First-principles data

We ran PBE on chalcopyrite-type LiPN₂(1 1 0) (4.8-Å-thick slab) and found that its valence band maximum below the vacuum level is 5.69 eV.
We ran HSEsol on O3-type CrNaS₂(11-20) (space group No. 166) (8.8-Å-thick slab) and found that its valence band maximum below the vacuum level is 5.07 eV.
When CdBaSbF(1 0 0) (space group No. 129) (4.6-Å-thick slab) is calculated with PBE, the valence band maximum below the vacuum level is 3.69 eV.
We ran LDA on TlCsClI(1 1 0) (space group No. 99) (13.7-Å-thick slab) and found that its valence band maximum below the vacuum level is 5.10 eV.
We ran HSE06 on MgO(0 0 1) (8.5-Å-thick slab) and found that its valence band maximum below the vacuum level is 6.37 eV. When MgO (Fm-3m) is measured, the ionisation energy is 6.7 eV (MIES).
We ran HSE03 on a nanosheet of ordered In₀.₅Ga₀.₅Te (space group No. 186) (1L) (remark: doubtful) and found that its valence band maximum below the vacuum level is 5.62 eV.
When a nanosheet of ordered GeS₀.₅Se₀.₅ (space group No. 11) (layer count 3) is calculated with HSE06@PBE, the valence band maximum below the vacuum level is 5.02 eV. When GeS0.5Se0.5 (alloy, Pnma) is measured, the ionisation energy is 5.6 eV (XPS).
When the (001) surface of cotunnite-type SrH2 (space group Pnma) (14.4 Å film) is calculated with RPBE, the valence band maximum below the vacuum level is 4.29 eV.
When a nanosheet of Sn₂TiS₄Se₂ (space group No. 8) (layer count 2) is calculated with r2SCAN+rVV10 (remark: doubtful), the valence band maximum below the vacuum level is 6.39 eV.
When the (001) surface of alpha-cristobalite SiO2 (space group P43212) (7.0 Å film) is calculated with HSE06@PBE, the valence band maximum below the vacuum level is 9.46 eV. In the lab, SiO2 (amorphous) shows an ionisation energy of 9.4 eV.
We ran HSE06@PBE on CdGeP₂ chalcopyrite(1 1 0) (6.1-Å-thick slab) and found that its valence band maximum below the vacuum level is 5.83 eV.
When a nanosheet of BiSbS₃ (space group No. 160) (layer count 3) is calculated with LDA (remark: doubtful), the valence band maximum below the vacuum level is 6.04 eV.
We ran PW91 on a nanosheet of GaInSeTe (remark: doubtful) and found that its valence band maximum below the vacuum level is 5.10 eV.
When TlCuSe₂(1 1 0) (space group No. 122) (6.2-Å-thick slab) is calculated with PBEsol, the valence band maximum below the vacuum level is 5.00 eV.
We ran r²SCAN on a nanosheet of InI (space group No. 63) (layer count 2) and found that its valence band maximum below the vacuum level is 4.90 eV.
When a nanosheet of ordered In₀.₅Ga₀.₅Se (space group No. 160) (layer count 2) is calculated with PBE+D3(BJ) (remark: doubtful), the valence band maximum below the vacuum level is 5.73 eV.
When NbYO₄(0 0 1) (space group No. 13) (10.5-Å-thick slab) is calculated with PBE0@PBE, the valence band maximum below the vacuum level is 8.76 eV.
When a nanosheet of PbGeO₂ (space group No. 7) (1L) is calculated with rev-vdW-DF2, the valence band maximum below the vacuum level is 4.85 eV.
We ran PBE0@PBE on AgAsO₂(0 0 1) (space group No. 5) (18.9-Å-thick slab) and found that its valence band maximum below the vacuum level is 6.47 eV.
We ran LDA on Ga₅InAs₆(0 1 0) (space group No. 8) (18.6-Å-thick slab) and found that its valence band maximum below the vacuum level is 5.08 eV.
When RbO(1 0 0) (space group No. 71) (6.2-Å-thick slab) is calculated with PBE, the valence band maximum below the vacuum level is 1.96 eV.
We ran r²SCAN on SnHfS₄(1 0 0) (space group No. 4) (18.6-Å-thick slab) and found that its valence band maximum below the vacuum level is 6.72 eV.
We ran HSE06@PBE on a (11-20)-oriented film of ordered In₀.₅Ga₀.₅N (around 8 Å in thickness, indices relative to the ordered structure's axes) and found that its valence band maximum below the vacuum level is 6.13 eV.
We ran PBEsol on wurtzite GaP(11-20) (7.7-Å-thick slab) and found that its valence band maximum below the vacuum level is 5.54 eV. Experiment gives GaP (F-43m) an ionisation energy of 5.83 eV (photothreshold).
We ran HSE06@PBE on Ga₂InN₃(1 1 0) (space group No. 36) (9.9-Å-thick slab) and found that its valence band maximum below the vacuum level is 6.24 eV.
We ran vdW-DF-cx on a nanosheet of ordered InSe₀.₅S₀.₅ (remark: doubtful) and found that its valence band maximum below the vacuum level is 6.30 eV.
When Rb₄HCl₃(1 1 0) (space group No. 123) (9.7-Å-thick slab) is calculated with PBE, the valence band maximum below the vacuum level is 3.88 eV.
We ran PBEsol on the (10-10) surface of w-BN (space group P63mc) (13.2 Å film) and found that its valence band maximum below the vacuum level is 6.48 eV.
We ran PBE+D3(BJ) on a nanosheet of Pb₃CdO₄ (space group No. 99) (layer count 2) (remark: doubtful) and found that its valence band maximum below the vacuum level is 4.03 eV.
When ordered Ge₀.₅Si₀.₅O₂(1 0 0) (space group No. 65) (12.3-Å-thick slab) is calculated with PBE+D3(BJ), the valence band maximum below the vacuum level is 8.03 eV.
When the (0001) surface of beta-Si3N4 (space group P63/m) (7.3 Å film) is calculated with PBE+D3(BJ), the valence band maximum below the vacuum level is 5.77 eV.
We ran rVV10 on AlGaInAs₃(11-20) (space group No. 156) (8.3-Å-thick slab) and found that its valence band maximum below the vacuum level is 5.16 eV.